monoclinic Hf1 Mg1 O7 Si2 [C2, monoclinic], -1.2% biaxial strain parallel to (010) by HSE06@PBE → calculated E<sub>gap</sub> 6.6 eV
rhombohedral Cr1 Ge1 Li2 S6 [R3, rhombohedral], in the Li<sub>2</sub>GeMoS<sub>6</sub> lattice by DFT (PBEsol) (remark: doubtful) → N(E) within ~0.2 eV of E<sub>F</sub> 0.191 states/eV per atom
rhombohedral Au1 Cu1 Li4 Sb2 [R3m, rhombohedral], +3% biaxial strain parallel to (0001) by DFT (PBEsol) → E(ε) − E(0) 12.60 meV per atom, mean in-plane normal stress in the tension-positive convention 3.892 GPa
trigonal Mo1 Se2 Te2 W1 [P3m1, trigonal], under 0.5 GPa by PBE+D3(BJ) → CBM effective mass 0.45 m0
rhombohedral Li2 O6 Ta1 V1 [R3, rhombohedral] by MACE-MPA-0 (machine-learned potential) → min. optical phonon freq. at Γ (imag. as negative) 135.1 cm⁻¹
high quartz (silicon(IV) oxide), +1.6% biaxial strain parallel to (0001) by GLLB-SC → calculated smallest direct gap 9.846 eV; vs experiment: unstrained SiO2 (P42/mnm): optical gap 8.75 eV (single crystal, 290 K, optical absorption threshold)
ScIn2GaO6 [R3] by PBE0 → calculated smallest direct gap 4.652 eV
cubic aluminium arsenide, -1.5% biaxial strain parallel to (110) by DFT (r2SCAN) → volume 22 Å³ per atom; vs experiment: unstrained AlAs (F-43m): volume 22.67 Å³/atom (diffraction)
tetragonal Ag3 Au1 Cl4 [I4/mmm, tetragonal] by GFN1-xTB (tight binding) (remark: doubtful: it relaxed to a cell whose proportions differ from the given one's by over 8%) → G<sub>VRH</sub> 6.98 GPa, Young's modulus E in the Hill approximation 20.23 GPa, elastic tensor component C<sub>11</sub> 93.32 GPa, elastic tensor component C<sub>12</sub> 48.76 GPa, elastic tensor component C<sub>13</sub> 52.95 GPa
cubic diruthenium phosphide [Fm-3m, cubic] by DFT-LDA → E<sub>form</sub> -0.3 eV/atom
monoclinic ordered Mg<sub>0.5</sub>Zn<sub>0.5</sub>O [C2/m, monoclinic], +3% biaxial strain parallel to (001) by DFT (PBEsol) → largest Mg–ligand distance in the first coordination shell 2.174 Å, strain perpendicular to the (001) plane -2.203 %
orthorhombic B4 Sn1 Zn1 [Pmmm, orthorhombic] by DFT (PBE) → N(E) within ~0.2 eV of E<sub>F</sub> 0.214 states/eV per atom
marcasite FeS2 [Pnnm] by PW91 → volume 14 Å³ per atom; vs experiment: volume 13.61 Å³/atom (diffraction)
orthorhombic In2 P1 Te1 [Imma, orthorhombic], under 6 GPa by PBE+D3(BJ) → N(E) within ~0.2 eV of E<sub>F</sub> 0.184 states/eV per atom
tetragonal As5 B2 Ga2 In1 [I-4m2, tetragonal], in the InGa<sub>2</sub>B<sub>2</sub>P<sub>5</sub> lattice by PBE0 → calculated E<sub>gap</sub> 1.5 eV
hexagonal Al1 B1 N1 P1 [P-6m2, hexagonal] by PET-MAD-S 1.6+D3(BJ) (machine-learned potential) → volume 15 Å³ per atom
rhombohedral Ga1 In1 O3 [R-3c, rhombohedral] by hybrid DFT (HSE06) → calculated smallest direct gap 3.147 eV; vs experiment: Ga1 In1 O3 (β-Ga2O3 type, C2/m): band gap 3.3 eV (approximate)
monoclinic Ag2 Al3 Co2 In3 [Pm, monoclinic] by vdW-DF-C09 → calculated E<sub>gap</sub> 0.0 eV
tetragonal Bi1 Ge1 S4 Sb1 [I-4m2, tetragonal], under 4 GPa by DFT (PBEsol) → unit-cell edge length a 5.392 Å, lattice parameter c 10.52 Å, D<sub>calc</sub> 5.774 g cm⁻³, mean nearest-neighbour (NN) spacing 2.647 Å, d<sub>min</sub>(Bi–first shell) 2.696 Å, largest Bi–ligand distance in the first coordination shell 2.764 Å
ZnSnS2 [R-3m] by WC → volume 20 Å³ per atom
orthorhombic cadmium indium selenide [Aem2, orthorhombic] by DFT (PBEsol) → E<sub>form</sub> -0.5 eV/atom
TaMoS4 [P-6m2] by rev-vdW-DF2 → volume 19 Å³ per atom
Pb3ZrTi2O9 [Pmm2], +2% biaxial strain in the (001) plane by DFT (PBE) → volume 14 Å³ per atom
trigonal Al2 As4 B1 In1 [P3m1, trigonal] by TPSS → N(E) within ~0.2 eV of E<sub>F</sub> 0.051 states/eV per atom